According to r2SCANh, NaCl-type CaSe has a B$_{0}$ of 52 GPa. Measurements on it find a bulk modulus of 51 GPa (equation of state). According to SCAN, Al (space group Fm-3m) has a longitudinal sound speed of 6.28 km/s, a transverse sound velocity of 2.82 km/s and a Θ$_{D}$ of 376 K. As measured, Al (Fm-3m) has a longitudinal speed of sound of 6420 m/s (298 K, rolled), a transverse speed of sound of 3.08 km/s (293 K, isotropic solid) and a Debye temperature of 420 K (fcc, approximate). According to HISS, Li$_{2}$In$_{2}$SiS$_{6}$ (space group Cc) (on the r2SCAN structure) has a computed minimum direct energy gap of 3.75 eV. In the lab, it shows an optical gap of 3.61 eV (at an unstated temperature). At the LDA level, Sm$_{2}$Ti$_{2}$O$_{5}$S$_{2}$ (space group I4/mmm) shows a length of lattice vector a of 3.769 Å and a lattice constant c of 22.643 Å. Experimentally, Sm2Ti2O5S2 (I4/mmm) has a = 3.819, c = 22.964 Å (diffraction).